Computed values

Q: What does LDA give for Se (R-3, no. 148) (remark: doubtful: it includes the strain energy of another functional's geometry)?
A: The structural energy difference relative to the P3221 form is 43.43 meV per atom.

Q: What does PBEsol give for ScIn2GaO6 (R3, no. 146) (-1% [1-100] uniaxial strain)?
A: The strain-induced change in total energy is 0.797 meV per atom and the axial stress under uniaxial loading (tensile positive) is -2.053 GPa.

Task: estimate the PBEsol result for rutile NiF2 (P42/mnm, no. 136) ((001) biaxial strain, ε = +0.8%).
Answer: V/N 11.0 Å^3/atom
As measured, unstrained NiF2 (P42/mnm) has a volume of 11.12 Å³/atom (diffraction).

Task: estimate the PBE result for Cu2AuCl3 (P-3m1).
Answer: formation energy -0.12 eV atom⁻¹

Q: What does PBEsol+SOC give for BaNi2P2 (I4/mmm, no. 139) ((001) biaxial strain, ε = +1%)?
A: The average DOS within approximately ±0.2 eV of the Fermi level is 0.730 states/eV per atom.

Task: estimate the PBEsol result for TaAs (I41md, no. 109).
Answer: elastic stiffness coefficient c44 88.79 GPa

Q: What does PBEsol give for TaNb2VO10 (Amm2, no. 38) ((100) biaxial strain, ε = -1%)?
A: The strain-induced change in total energy is 2.565 meV per atom and the mean in-plane stress σ∥ (positive = tensile) is -2.175 GPa.

Task: estimate the PBEsol result for GeSi3O8 (Fmm2, no. 42).
Answer: electron band mass 0.62 m₀

Task: estimate the PBEsol result for HfV3Se8 (P1, no. 1).
Answer: formation energy -0.66 eV atom⁻¹

Task: estimate the LDA result for Mn5Si3-type Zr5Si3 (P63/mcm, no. 193).
Answer: average DOS within approximately ±0.4 eV of the Fermi level 0.508 states/eV per atom

Task: estimate the r2SCAN result for LaLu3O6 (P3m1, no. 156) (remark: doubtful: it includes the strain energy of another functional's geometry).
Answer: formation energy -3.76 eV atom⁻¹

Task: estimate the PBEsol result for C15 SrPd2 (Fd-3m) (on the lattice of SrRh2) (remark: without LO-TO splitting).
Answer: maximum zone-center phonon frequency (no LO-TO splitting) 257 cm⁻¹